DFT results

[PBE] TaNb2V2N5 (space group R3m), at 4 GPa: computed E_gap = 0.00 eV
[LDA] NaTl-type LiZn (space group Fd-3m): cell volume per atom = 12.9 Å³/atom [lab value: volume 15.14 Å³/atom (diffraction)]
[PET-OMat-S (machine-learned potential)] L12 Ni₃Pt, under 6 GPa pressure: cell volume per atom = 11.8 Å³/atom
[r2SCAN+rVV10] Zr₃CN₂ (space group #139) (remark: doubtful: it includes the strain energy of another functional's geometry): E_form = -1.78 eV/atom
[LDA] SnZrHfSe₆, 2D sheet, under an in-plane biaxial strain of +3%: ionization energy = 6.18 eV
[MACE-MPA-0 (machine-learned potential)] Nb₂InCsO₇ (space group #123) (remark: without LO-TO splitting): maximum zone-center phonon frequency (no LO-TO splitting) = 875 cm^-1
[PBEsol] Ti₂LaNaO₆ (space group #225), under 3 GPa pressure: cell volume per atom = 11.3 Å³/atom
[PBEsol] Ti₂ZrHfN₄ (space group #47), +1.6% (010) biaxial strain (remark: without LO-TO splitting): maximum zone-center phonon frequency (no LO-TO splitting) = 599 cm^-1
[PBEsol] B₃Sb₂As (space group #44): E_form = 0.27 eV/atom
[PBEsol] Si₆O (space group #163): average DOS within approximately ±0.4 eV of the Fermi level = 0.382 states/eV per atom
[PBEsol] 3C-SiC (space group F-43m), -2% biaxial strain in the (111) plane: unit cell dimension a = 4.308 Å, density = 3.333 g/cc, mean nearest-neighbor separation = 1.860 Å, minimum first-shell distance around C = 1.860 Å, longest C bond length in the first coordination shell = 1.882 Å, (111) out-of-plane strain = 0.447 % [lab value: unstrained SiC (3C, F-43m): a = 4.36 Å (298 K); unstrained SiC (β, F-43m): density 3.22 g/cm³ (X-ray density)]
[PBEsol] NbLuO₄ (space group #115), under 5 GPa pressure (remark: doubtful): c-axis length = 5.171 Å
[AM05] NiAg (space group R-3m), on the lattice of NiCu: computed E_gap = 0.00 eV
[PBE0@PBE] PbSrAsI (space group #25): computed E_gap = 1.34 eV
[PBE] AgAuNi₂ (space group #12), ferromagnetic (010) planes stacked antiferromagnetically: average DOS within approximately ±0.4 eV of the Fermi level = 1.175 states/eV per atom, largest local spin magnetic moment μ_spin = 0.000 μB, energy with respect to the ferromagnetically initialized state = 8.61 meV per Ni atom
[r2SCAN] Mn₃SiO₅ (space group #12): computed k-mesh bandgap (can be wider than the actual bandgap, values under 0.1 eV given as 0) = 1.41 eV
[LDA] GeSi₂ (space group #119), +1% (001) biaxial strain: cell volume per atom = 20.9 Å³/atom
[PBE] rutile HfO₂: elastic modulus C44 = 104.2 GPa, polycrystalline shear wave velocity = 3.373 km/s, Debye temperature (elastic) = 480.2 K [lab value: HfO2 (P21/c): Debye temperature 484 K (polycrystal, from elastic constants, from sonic-resonance elastic moduli)]
[LDA] NbSSe, 2D sheet, under an in-plane biaxial strain of +1%: computed E_gap = 0.00 eV
[r2SCAN] Zr₃HfO₈ (space group #38), -0.5% (010) biaxial strain: electron effective mass m* = 0.86 m0
[PBE] SnC₃O₈ (space group #12): mean C-site bond distance (CN = 6) = 1.852 Å
[PBE] Y2ScAlN4 (space group R-3m), R3m order with 40% unlike pairs (remark: doubtful: it includes the strain energy of another functional's geometry): energy per atom referenced to the R3m-ordered phase with 20% unlike pairs = -7.125 meV per atom
[PBEsol] SbGaPAs (space group #160): cell volume per atom = 26.6 Å³/atom
[PBEsol] HfNbO4 (space group R-3m): average DOS within approximately ±0.4 eV of the Fermi level = 0.242 states/eV per atom